At the PBE0@PBE level, GaAlPSb (space group R3m, rhombohedral) shows a computed minimum direct band gap of 1.687 eV.

Experiment gives bulk SnSe (orthorhombic, Pnma) a smallest direct gap of 1.2 eV (300 K). According to HSE06@PBE, a 2D slab of alpha-tin(II) selenide (space group Pnma, orthorhombic) (2 layers) has a computed minimum direct band gap of 1.461 eV.

In the lab, bulk Bi2Te3 (R-3m) shows a smallest direct gap of 0.18 eV. According to HSE06@PBE, a 2D slab of rhombohedral dibismuth tritelluride (2 layers) has a computed minimum direct band gap of 0.980 eV.

Measurements on bulk GaN (P63mc) find a band gap of 3.42 eV (direct). According to HSE06@PBE, the (10-10) facet of wurtzite gallium mononitride (11.2 Å film) has a computed minimum direct band gap of 2.656 eV.

As measured, CeO2 (cubic fluorite, Fm-3m) has a smallest direct gap of 3.27 eV (powder, UV-vis absorption). At the PBE level, CeO2 (space group I41/amd) shows a computed minimum direct band gap of 1.707 eV.

At the HSE06 level, ScGe2SbS5 (space group P3m1, trigonal) shows a computed minimum direct band gap of 1.197 eV.

According to PBE0@PBE, the (11-20) facet of YAlN2 (space group P3m1, trigonal) (6.9 Å film) has a computed minimum direct band gap of 3.584 eV.

At the GLLB-SC level, Sb4S5Se (space group Cm) shows a computed minimum direct band gap of 0.482 eV.

As measured, HfO2 (phase not stated) has a smallest direct gap of 5.9 eV. At the HSEsol level, HfO2 (space group P42/nmc) shows a computed minimum direct band gap of 6.193 eV.

As measured, In5P3As2 (alloy, F-43m) has a band gap of 0.93 eV (film, 4 K, photoluminescence). According to PBEsol+D3(BJ), In5P3As2 (space group R3m) has a computed minimum direct band gap of 0.153 eV.

Experiment gives bulk Si (Fd-3m) a smallest direct gap of 3.3 eV (approximate direct optical transition threshold). At the LDA level, the (1 1 1) facet of diamond cubic elemental silicon (space group Fd-3m, cubic) (15.8 Å film, hydrogen-capped) shows a computed minimum direct band gap of 1.624 eV.

According to HSE06@PBE, In2PAs (space group P3m1, trigonal) has a computed minimum direct band gap of 0.746 eV.

At the HSE06 level, the (0 1 0) facet of SnSiO4 (space group Cmmm, orthorhombic) (12.9 Å film) shows a computed minimum direct band gap of 3.239 eV.

According to MS2, gamma-tin difluoride has a computed minimum direct band gap of 3.711 eV.

Measurements on bulk SiC (cubic, F-43m) find a smallest direct gap of 6.0 eV (300 K). According to PBE, the (10-10) surface of 2H-SiC (space group P63mc) (10.7 Å film, hydrogen-capped) has a computed minimum direct band gap of 2.996 eV.

According to HSE06@PBE, a sheet of Ga4Se3S (space group Cm) (2 layers) has a computed minimum direct band gap of 2.490 eV.

According to HSE06@PBE, GeSnO4 (space group Cmmm, orthorhombic) has a computed minimum direct band gap of 2.348 eV.

At the HSE06 level, the (11-20) facet of trigonal trimagnesium dibismuthide (9.4 Å film) shows a computed minimum direct band gap of 0.465 eV.

According to PBEsol, a slab model of the (110) surface of ScInN2 (about 9 Å thick ({100} on the underlying cubic axes), with Al for the outermost Sc) has a computed minimum direct band gap of 0.829 eV.

Measurements on BN (hexagonal (layered), P63/mmc) find a smallest direct gap of 6.42 eV (film, 300 K, photocurrent excitation spectroscopy). According to HSE03, a sheet of BN (space group Fmm2) (3 layers) has a computed minimum direct band gap of 5.297 eV.

At the HSE03 level, a slab model of the (11-20) surface of cadmium(II) sulfide (about 8 Å thick, with Te for the outermost S) shows a computed minimum direct band gap of 2.483 eV.

According to HSE06@PBE, the (010) surface of ZnSnAsP (space group Cc) (8.1 Å film) has a computed minimum direct band gap of 1.589 eV.

Experimentally, bulk PbTe (rocksalt, Fm-3m) has a smallest direct gap of 0.32 eV (300 K). According to vdW-DF2, the (110) surface of rock-salt PbTe (space group Fm-3m) (4.6 Å film) has a computed minimum direct band gap of 1.194 eV.

At the PBEsol level, the (0 1 0) facet of ScGaAlN3 (space group Imm2, orthorhombic) (8.7 Å film) shows a computed minimum direct band gap of 1.880 eV.

At the PBEsol level, the (0 1 0) facet of SnSi5 (space group Imm2, orthorhombic) (11.9 Å film, hydrogen-capped) shows a computed minimum direct band gap of 0.507 eV.

At the PBE+D3 level, a slab model of the (110) surface of gallium monoarsenide (about 10 Å thick) shows a computed minimum direct band gap of 0.953 eV.

Experimentally, BiTeCl (P63mc) has a band gap of 0.77 eV (an absorption edge that doping may raise slightly, at 5 K, by infrared transmission, on thin flakes). According to HSE06@PBE, a 2D slab of bismuth tellurium chloride (space group P63mc, hexagonal) (1 layer) has a computed minimum direct band gap of 2.485 eV.

When bulk GaS (P63/mmc) is measured, the smallest direct gap is 2.92 eV (modulated reflectance at room temperature). At the PBE0@PBE level, a 2D slab of gallium monosulfide (space group R3m, rhombohedral) (2 layers) shows a computed minimum direct band gap of 3.717 eV.

According to PW91, the (11-20) surface of SnSi2 (space group P3m1) (4.1 Å film, hydrogen-capped) has a computed minimum direct band gap of 2.018 eV.

According to HSE06@PBE, the (11-20) facet of Cd2ZnTe3 (space group P3m1, trigonal) (6.9 Å film) has a computed minimum direct band gap of 2.208 eV.

When bulk ZrTiO4 (alloy, Pbcn) is measured, the band gap is 3.65 eV (diffuse reflectance at room temperature). According to PBEsol, the (110) surface of ZrTiO4 (space group C2/m) (7.3 Å film) has a computed minimum direct band gap of 3.434 eV.

Experimentally, bulk Ta2O5 (Amm2) has a band gap of 4.0 eV (powder, diffuse reflectance). At the BLYP level, the (0 1 0) facet of tantalum(V) oxide (space group Cmmm, orthorhombic) (6.5 Å film) shows a computed minimum direct band gap of 2.926 eV.